Simulation summary

| compound | space group | system | functional | remark | result | measured |
|---|---|---|---|---|---|---|
| Fe₃CoMn₂ | P4/mmm, tetragonal | at a pressure of 10 GPa | MEAM (force field) | - | V/N 11 A^3/atom | - |
| Pb2Cd2S3Te | Pm | +4.5% uniaxial strain along [010], other dimensions held | r2SCAN | without LO-TO splitting | highest Γ-point phonon frequency 270 1/cm | - |
| Cd₃Zn₃SeOTe₄ | Cm, monoclinic | - | r2SCAN | - | D_calc 5.757 g/cc; average nearest-neighbour interatomic distance 2.468 Å; a-axis length 22.50 Å; b-axis length 4.244 Å; length of lattice vector c 6.879 Å; lattice parameter β (conventional cell) 90.73 deg | - |
| Sn2PbSiO8 | Imm2 | - | PET-MAD-S 1.6 (machine-learned potential) | - | V/N 11 A^3/atom | - |
| Ta₆MoRh | Cmmm, orthorhombic | - | PBEsol | - | formation enthalpy -0.2 eV per atom | - |
| Hf₂Sn | I4/mmm, tetragonal | fixed Ti₂Sn cell | HSE06 | - | lowest zone-center optical phonon frequency (negative if imaginary) 186.5 1/cm | - |
| InGa₅ScP₇ | R3m, rhombohedral | - | PBEsol | - | V/N 22 A^3/atom | - |
| Mg₂AlGa₃O₈ | R-3m, rhombohedral | - | PBEsol | - | lowest zone-center optical phonon frequency (negative if imaginary) 133.1 1/cm | - |
| FeNi₃Al₄ | P4/mmm, tetragonal | +1.2% (100) biaxial strain | HSE06 | without LO-TO splitting | highest Γ-point phonon frequency 423 1/cm | - |
| YWO4 | Cmmm | - | r2SCAN | doubtful | lowest zone-center optical phonon frequency (negative if imaginary) 19.48 1/cm | - |
| YScO₂S | P4mm, tetragonal | - | PBEsol | - | bulk modulus B 107 GPa | - |
| Cs3TeO4F | P-43m | - | WC | doubtful | m_h* (harmonic average over directions) 2.622 m0 | - |
| LaScGe₂ | Amm2, orthorhombic | - | PBEsol | - | bulk modulus B 79 GPa | - |
| Cs3RbBr8 | Cm | - | PBEsol | - | bulk modulus B 10 GPa | - |
| MgLaCu₂ | R-3m, rhombohedral | - | MACE-MPA-0 (machine-learned potential) | - | formation enthalpy -0.2 eV per atom | - |
| V₂WRh | P4/mmm, tetragonal | fixed Ti₂WRh cell | OFR2 | - | N(E) within ~0.2 eV of E_F 1.219 states/eV per atom; Fermi-surface average of v_F 2.153 10⁵ m/s | - |
| La₂Co₂NiPtAs₄ | C222, orthorhombic | - | optB88-vdW | - | N(E) within ~0.4 eV of E_F 0.752 states/eV per atom; degree of spin polarisation around E_F -21.75 %; maximum site-projected spin moment 0.845 μ_B | - |
| rock-salt ZrN | Fm-3m, cubic | -1.2% strain applied along the [001] axis | r2SCAN | - | D_calc 7.304 g/cc; average nearest-neighbour interatomic distance 2.265 Å; minimum first-shell distance around Zr 2.265 Å; largest Zr–ligand distance in the first coordination shell 2.298 Å; avg. transverse strain ε_T 0.211 % | unstrained ZrN (cubic, Fm-3m): density 7.09 g/cm³ (298 K) |
| Nb3Ge5As | C2 | - | r2SCAN | without LO-TO splitting | highest Γ-point phonon frequency 261 1/cm | - |
| MgHfCu₂Ga₂ | P-3m1, trigonal | - | r²SCAN+D3(BJ)-ATM+SOC | - | N(E) within ~0.2 eV of E_F 0.253 states/eV per atom | - |
| CaLaZnIn | F-43m, cubic | - | sX-LDA | - | V/N 28 A^3/atom | - |
| ZrNbN₂ | Pmma, orthorhombic | - | MS-B86bl | - | N(E) within ~0.2 eV of E_F 0.435 states/eV per atom | - |
| SrMgSe₂ | R3m, rhombohedral | - | PBEsol | - | formation enthalpy -1.6 eV per atom | - |
| CaTe | P6₃/mmc, hexagonal | +1% strain applied along the [1-100] axis | LDA | - | V/N 30 A^3/atom | unstrained CaTe (Fm-3m): volume 31.93 Å³/atom (diffraction) |
| Fe5Co | Cmmm | on the lattice of Fe5Ir | PET-OMat-S (machine-learned potential) | without LO-TO splitting | highest Γ-point phonon frequency 257 1/cm | - |
| CsCdTlCl₆ | P312, trigonal | +1.5% (0001) biaxial strain | PBEsol | - | strain energy per atom 1.456 meV/atom; half-trace of the in-plane stress tensor (compression negative) 0.460 GPa | - |
| BaAu₂SnS₄ | I222, orthorhombic | - | PET-OMat-S (machine-learned potential) | without LO-TO splitting | highest Γ-point phonon frequency 321 1/cm | - |
| Nb₃B₄ | Immm, orthorhombic | shear strain of +1.5% between the [010] and [001] directions | r2SCAN | - | lowest zone-center optical phonon frequency (negative if imaginary) 197.5 1/cm | - |
| SrZnSi | I4₁md, tetragonal | - | rSCAN | - | N(E) within ~0.2 eV of E_F 0.422 states/eV per atom | - |
| ordered In₀.₄Al₀.₆P | I-4m2, tetragonal | at a pressure of 3 GPa | HISS | - | lowest zone-center optical phonon frequency (negative if imaginary) 64.53 1/cm | - |
| Hf2SnN MAX phase | P63/mmc | - | MACE-MPA-0 (machine-learned potential) | - | V/N 17 A^3/atom | - |
| Al₅C₃N | P6₃mc, hexagonal | +2% (0001) biaxial strain | r2SCAN | without LO-TO splitting | highest Γ-point phonon frequency 895 1/cm | unstrained Al5C3N (P63mc): highest zone-centre phonon 855 cm⁻¹ (powder, Raman backscattering) |